crystal & symmetry & case & functional & remark & result & experiment \\
\hline
ordered Mg$_{0.75}$Cd$_{0.25}$Te & P$\bar{4}$3m & pressure: 1 GPa & M11 & - & calculated energy gap 7.09 eV & Mg0.75Cd0.25Te (alloy, F-43m): band gap 2.8 eV (film) \\
WIrNiSi3 & Pmm2 & - & PBEsol & - & calculated energy gap 0.00 eV & - \\
ordered InP$_{0.5}$Sb$_{0.5}$ & Pmn2$_1$ & - & PBEsol & - & modulus of rigidity (Hill average) 24.13 GPa; Young's modulus (Voigt–Reuss–Hill average) 62.69 GPa; polycrystalline Poisson's ratio ν (Hill average) 0.299; Vickers hardness predicted by an empirical model 3.644 GPa; polycrystalline P-wave velocity 3.964 km s⁻¹; shear sound speed (polycrystalline) 2.123 km s⁻¹ & - \\
Ge3Si & P3m1 & +2% biaxial strain in the (0001) plane & AM05 & - & strain energy 9.543 meV atom⁻¹; average in-plane stress (tensile positive) 3.258 GPa & - \\
Pb1 Se1 Te3 Zn3 & Pmm2 & - & LDA & - & hole effective mass m$_h$* harmonically averaged over directions 0.519 m_0 & - \\
Cu2 Pd1 Sn2 & P$\bar{6}$m2 & - & PET-MAD-S 1.6 (machine-learned potential) & - & modulus of rigidity (Hill average) 33.28 GPa; Young's modulus (Voigt–Reuss–Hill average) 90.01 GPa; C$_{11}$ 153.9 GPa; C$_{12}$ 99.87 GPa; C$_{13}$ 47.85 GPa; C$_{33}$ 216.3 GPa & - \\
La2 P1 & Pnnm & - & HSE06 & - & calculated energy gap 0.00 eV & - \\
Ga2 Hg1 Se2 & R$\bar{3}$m & - & PBEsol & without LO-TO splitting & ω$_{max}$(Γ) 305 cm^-1 & - \\
TiPt2Se4Te2 & P-3m1 & -2% uniaxial strain along [11-20] & r2SCAN+rVV10 & - & near-Fermi-level density of states (DOS, window half-width ≈ 0.2 eV) 0.293 states/eV per atom; spin polarisation in the vicinity of the Fermi level 61.45 %; maximum local spin moment 0.285 μB & - \\
As1 O8 V1 Y2 & I$\bar{4}$m2 & - & HSE06+BSE & - & binding energy of the first direct exciton 1.944 eV; lowest dipole-allowed exciton energy 3.505 eV; refractive index at 589 nm including excitonic effects 1.933 & - \\
Co1 Hf1 Mn1 Ti1 & P4mm & - & RPA@r2SCAN & - & ΔE$_f$ -0.29 eV per atom & - \\
As1 Ir1 Ti1 & P$\bar{6}$2m & - & WC & doubtful: it includes the strain energy of another functional's geometry & ΔE$_f$ -0.68 eV per atom & - \\
Au1 Ga1 Sr1 Zn2 & Imm2 & at the lattice parameters of SrCuZn$_2$Ga & r²SCAN & - & calculated energy gap 0.00 eV & - \\
Al1 Au1 Hf1 & P$\bar{6}$m2 & - & LDA & - & near-Fermi-level density of states (DOS, window half-width ≈ 0.2 eV) 0.529 states/eV per atom; average electron speed at the Fermi level 4.703 10⁵ m/s & - \\
Ba1 S4 W1 & I4$_1$/a & - & r²SCAN & - & density 4.310 g/cm³; average distance from each atom to its closest neighbor 2.369 Å; lattice parameter a 6.518 Å; c 16.30 Å; average distance from the S site to the atoms in its nearest-neighbour shell 2.193 Å & - \\
Se4 Te1 Ti1 & C2/m & - & HSE06+D3(BJ) & - & average volume per atom 23.2 Å³ per atom & - \\
Ga2 In1 P3 & I$\bar{4}$m2 & - & r²SCAN & - & average volume per atom 22.0 Å³ per atom & - \\
O4 Te1 Zn1 & P2/c & - & HSE06 & - & lowest zone-center optical phonon frequency (negative if imaginary) 103.2 cm^-1 & - \\
Au1 Ga1 Se2 & P$\bar{4}$m2 & - & rev-vdW-DF2 & - & ΔE$_f$ -0.24 eV per atom & - \\
ordered Cd$_{0.5}$Hg$_{0.5}$Te & P3m1 & - & PBEsol & without LO-TO splitting & ω$_{max}$(Γ) 143 cm^-1 & - \\
C2 Ta2 Ti1 & Immm & - & HSEsol & - & near-Fermi-level density of states (DOS, window half-width ≈ 0.2 eV) 0.322 states/eV per atom; modulus of rigidity (Hill average) 135.5 GPa; Young's modulus (Voigt–Reuss–Hill average) 344.2 GPa; polycrystalline Poisson's ratio ν (Hill average) 0.270; polycrystalline P-wave velocity 6.081 km s⁻¹; shear sound speed (polycrystalline) 3.415 km s⁻¹ & - \\
I4 In1 K2 Na1 & P2/m & uniaxial strain ∥ [010]: -0.75% & r²SCAN & - & average volume per atom 41.6 Å³ per atom & - \\
B1 Br2 Mg1 Na1 O3 Zn1 & R3 & - & PBE0 & - & lowest zone-center optical phonon frequency (negative if imaginary) 37.14 cm^-1 & - \\
Cd1 Se1 Te3 Zn3 & Amm2 & +1% equibiaxial strain in (010) & PBEsol & - & strain energy 1.587 meV atom⁻¹; average in-plane stress (tensile positive) 0.904 GPa & - \\
Hf4 N1 & Pm$\bar{3}$m & uniaxial [001] strain of -2.25%, laterally clamped & HSE06 & without LO-TO splitting & ω$_{max}$(Γ) 533 cm^-1 & - \\
Al1 As3 B1 In1 & Pmn2$_1$ & - & PBEsol & without LO-TO splitting & ω$_{max}$(Γ) 588 cm^-1 & - \\
Au1 Li3 & Pm$\bar{3}$m & - & PBEsol & - & near-Fermi-level density of states (DOS, window half-width ≈ 0.2 eV) 0.325 states/eV per atom & - \\
Bi2 La3 Te1 & Immm & - & PET-OMAD-S (machine-learned potential) & - & ΔE$_f$ -1.07 eV per atom & - \\
Cd2 Pb1 Se1 Te2 & Cm & - & PET-OMAD-S (machine-learned potential) & without LO-TO splitting & ω$_{max}$(Γ) 182 cm^-1 & - \\
KRbRuO2Cl4 & I-4m2 & - & PBEsol & - & ΔE$_f$ -1.28 eV per atom & - \\
Ag2ThAu2Se4 & C2/m & - & r²SCAN & - & mean Ag-site bond distance (CN = 11) 3.232 Å & - \\
Cu2 Ni3 Y1 & P6/mmm & +1.5% (0001) biaxial strain, out-of-plane dimension fixed & LDA & - & near-Fermi-level density of states (DOS, window half-width ≈ 0.2 eV) 0.706 states/eV per atom & - \\